At the rVV10 level, VMo3Te2S6 in Pm shows a density of states within about 0.4 eV of the Fermi energy of 0.425 states/eV per atom. According to optB88-vdW, monoclinic ZrPtS<sub>4</sub> in C2/m (+1.5% biaxial strain in the (100) plane, other dimensions held) has a ΔE vs. the undeformed cell of 4.401 meV atom⁻¹ and a mean in-plane stress (negative in compression) of 2.175 GPa. According to PBE+D3(BJ), trigonal SnVS<sub>4</sub> in P-3m1 has a volumetric mass density of 4.345 g/cc, a ⟨d<sub>NN</sub>⟩ of 2.483 angstrom, an a-axis lattice constant of 3.394 angstrom, a c-axis length of 22.82 angstrom and an average distance from the Sn site to its 6 nearest neighbors of 2.557 angstrom. At the MACE-MPA-0 (machine-learned potential) level, PNbS4 in I-4 shows an isotropic shear modulus μ (Hill approximation) of 3.46 GPa, a polycrystalline Young's modulus (Hill) of 8.99 GPa, a C<sub>11</sub> of 9.33 GPa, a C<sub>12</sub> of 2.84 GPa, a C<sub>13</sub> of 8.53 GPa and a C<sub>33</sub> of 23.89 GPa. According to rigid-ion Morse (force field), tetragonal SrSnO<sub>3</sub> (+2.25% uniaxial strain along [001]) has a volume per atom of 13.5 Å3/atom. Experiment gives unstrained SrSnO3 (Pnma) a volume of 13.07 Å³/atom (diffraction). At the HSE06@PBE level, Al8P5As3 in Pm (on the lattice of Ga8P5As3) shows a theoretical bandgap energy of 2.45 eV. According to LAK, trigonal W<sub>2</sub>V<sub>2</sub>Se<sub>3</sub>Te<sub>5</sub> in P3m1 (spins ferromagnetic) (remark: doubtful: it includes the strain energy of another functional's geometry) has an enthalpy of formation of -0.28 eV atom⁻¹. At the PBE level, orthorhombic ZrSi<sub>2</sub>O<sub>6</sub> in C222 (+1% uniaxial strain along [100]) shows an a-axis lattice constant of 5.263 angstrom, a unit cell dimension b of 9.957 angstrom, a c-axis length of 6.009 angstrom, a volumetric mass density of 2.567 g/cc, a ⟨d<sub>NN</sub>⟩ of 1.668 angstrom and a shortest O–neighbor distance in the first coordination shell of 1.630 angstrom. According to HSE06@PBE, alpha-quartz SiO2 in P3221 (+2% biaxial strain in the (0001) plane, other dimensions held) has a theoretical bandgap energy of 7.56 eV. Measurements on unstrained SiO2 (quartz, P3121) find a band gap of 9.0 eV (approximate). At the LDA level, monoclinic TiSiC<sub>2</sub> in Cm (+1.6% biaxial strain in the (001) plane) shows a directionally averaged hole effective mass (harmonic mean) of 0.910 mₑ. According to LDA, monoclinic Hf<sub>2</sub>Se<sub>3</sub>Te in Cm (P3m1 order) (remark: doubtful: it includes the strain energy of another functional's geometry) has a relative energy vs. P21/m ordering of -2.946 meV atom⁻¹. According to r2SCAN, orthorhombic BaSrBi in Imm2 (remark: doubtful: it includes the strain energy of another functional's geometry) has an enthalpy of formation of -0.93 eV atom⁻¹. According to r2SCAN, tetragonal Mn<sub>2</sub>Pt<sub>3</sub>Ni<sub>3</sub> in P4mm (remark: doubtful: it includes the strain energy of another functional's geometry) has an enthalpy of formation of -0.36 eV atom⁻¹. According to SevenNet-l3i5 (machine-learned potential), orthorhombic NbTi<sub>3</sub>O<sub>8</sub> in C222 has a compression modulus of 154 GPa. According to LAK, TiNbCN in R3m (remark: doubtful: it includes the strain energy of another functional's geometry) has an enthalpy of formation of -1.07 eV atom⁻¹. At the PBE level, Ge4SnC3 in P3m1 (+1.5% biaxial strain in the (0001) plane) shows a (0001) out-of-plane strain of -0.466 %.